Calculated properties

Within GGA-PBEsol, Al3CoNi (R3m) (-3% (0001) biaxial strain) is found to have a volume of 12.9 Å³ per atom.
Within rev-vdW-DF2, Sn8S3Se3Te2 (Pm) (+1.5% uniaxial strain along [100]) is found to have a calculated smallest direct gap of 0.573 eV.
Ba2LiSbO4 (P4/mmm) was studied in GGA-PBEsol, where its formation energy equals -1.92 eV per atom.
As measured, OZn (P63mc) has a highest zone-centre phonon of 552 cm⁻¹ (the silent B1 mode, at 10 K, by inelastic neutron scattering, on a single crystal). Within PET-OMat-S (machine-learned potential), OZn (F-43m) (-4.5% equibiaxial strain in (110), other strain components zero) (remark: without LO-TO splitting) is found to have a highest zone-center phonon of 450 cm⁻¹.
Within PET-MAD-S 1.6 (machine-learned potential), AsP3Zn6 (R-3m) is found to have an elastic constant C44 of 34.81 GPa, a Poisson's ratio (Hill average) of 0.282, a longitudinal speed of sound in a polycrystal of 5.035 km/s, a transverse speed of sound in a polycrystal of 2.773 km/s and an elastic Debye temperature of 348.1 K.
Within GGA-PBEsol, CdZnF4 (Cmmm) is found to have a volume of 13.4 Å³ per atom.
Within PBE+SOC, CdLi3 (Fm-3m) is found to have a density of states within about 0.2 eV of the Fermi level of 0.457 states/eV per atom and a mean Fermi velocity of 7.657 10⁵ m/s.
Within GGA-PBE, InLu12Ni6 (Im-3) is found to have a magnetic moment of 0.00 μB per atom.
Within PET-MAD-S 1.6 (machine-learned potential), BiBr6Li (R-3) is found to have a formation energy of -0.79 eV per atom.
GaSb2Tl (P-4m2) was studied in r²SCAN, where its shear modulus (Hill average) equals 21.95 GPa, its Young's modulus (Hill average) equals 56.29 GPa, its elastic constant C11 equals 75.55 GPa, its elastic constant C12 equals 20.41 GPa, its elastic constant C13 equals 32.27 GPa and its elastic constant C33 equals 66.83 GPa.
Within GLLB-SC, GeSi5 (Pmma) (ε_[010] = -0.8%, uniaxial) is found to have a hole mass (harmonic mean over directions) of 0.219 m_e.
Within r²SCAN, Co5RuTaTi (Pmm2) is found to have a volume of 11.9 Å³ per atom.